{"compound": "molybdenum trioxide", "space_group": "Cmcm", "system": "uniaxial [100] strain of -1%", "method": "HSE06", "calculated smallest direct gap [eV]": 1.955, "experiment": "MoO3 (orthorhombic alpha-MoO3, Pnma): smallest direct gap = 3.2 eV (nanostructure, diffuse reflectance spectroscopy)"}
{"compound": "C₁₂H₈N₂O₄", "space_group": "P-1", "system": "at 4 gigapascals", "method": "HSE06+D3", "calculated smallest direct gap [eV]": 3.419}
{"compound": "MgHg₅Te₆", "space_group": "P3m1", "method": "HSE06", "calculated smallest direct gap [eV]": 0.252}
{"compound": "Rb₄KNaAs₂", "space_group": "P-6m2", "system": "at the lattice parameters of Rb₄KNaSb₂", "method": "r2SCAN", "remark": "doubtful: the gap is so narrow that the bands may be crossed or inverted", "calculated smallest direct gap [eV]": 0.167}
{"compound": "Ti₂Si₃C₅", "space_group": "I-4m2", "method": "HSE06", "calculated smallest direct gap [eV]": 1.130}
{"compound": "SrPbGeSe₄", "space_group": "Ama2", "system": "strained +2.4% in shear between [100] and [010]", "method": "PBEsol", "calculated smallest direct gap [eV]": 1.489}
{"compound": "beta-beryllium oxide", "system": "ε = -3% along [100], all other strain components zero", "method": "LDA", "calculated smallest direct gap [eV]": 7.449, "experiment": "unstrained BeO (P63mc): band gap = 10.6 eV"}
{"compound": "SrCaNI", "space_group": "R-3m", "method": "r2SCAN+D3(BJ)", "calculated smallest direct gap [eV]": 2.462}
{"compound": "chalcopyrite copper gallium sulfide", "system": "uniaxial [110] strain of -1%", "method": "SCAN0", "calculated smallest direct gap [eV]": 3.105, "experiment": "unstrained CuGaS2 (chalcopyrite, I-42d): band gap = 2.38 eV (298 K)"}
{"compound": "Al3AuO6", "space_group": "P-1", "method": "HSE06", "calculated smallest direct gap [eV]": 3.532}
{"compound": "C₅H₄O₃", "space_group": "P2₁/c", "system": "at 2 gigapascals", "method": "r2SCAN+D4", "calculated smallest direct gap [eV]": 3.650}
{"compound": "C₄H₁₂I₄N₂", "space_group": "P-1", "system": "at 6 gigapascals", "method": "HSE06", "calculated smallest direct gap [eV]": 2.537}
{"compound": "K₂MgH₄", "space_group": "I4/mmm", "method": "HSE06@PBE", "calculated smallest direct gap [eV]": 4.967}
{"compound": "Sn₃Ge₂Si₇", "space_group": "P3m1", "method": "HSE06", "calculated smallest direct gap [eV]": 0.741}
{"compound": "CH₃N₃O₂Se", "space_group": "P-1", "system": "at 4 gigapascals", "method": "DSH", "calculated smallest direct gap [eV]": 6.863}
{"compound": "Ca₂Al₂Te₅", "space_group": "P-3m1", "system": "(0001)-plane biaxial strain: -0.8%", "method": "HSE03", "calculated smallest direct gap [eV]": 0.953}